Sc2AsTe in R-3m, +3% uniaxial strain along [11-20]
functional: WC
calculated E_gap: 0.00 eV

Ca2TaTiO6 in R3
functional: HSE06
calculated E_gap: 0.00 eV

Mo2Ir3Co3 in P-6m2
functional: GGA-PBEsol
calculated E_gap: 0.00 eV

ScCo2C in P6222, +1.2% uniaxial strain along [1-100]
functional: r²SCAN
calculated E_gap: 0.00 eV

Ca3SiO in Imma, -0.5% uniaxial strain along [010]
functional: HSE06
calculated E_gap: 0.58 eV
lab value: unstrained Ca3SiO (Imma): band gap 0.87 eV (powder, diffuse reflectance)

V6WSi in Pm-3
functional: HSE06
calculated E_gap: 0.00 eV

Na3NbS2Se2 in Cmm2
functional: RS-DDH
calculated E_gap: 5.14 eV

KZn2I5 in C2
functional: LDA
calculated E_gap: 2.66 eV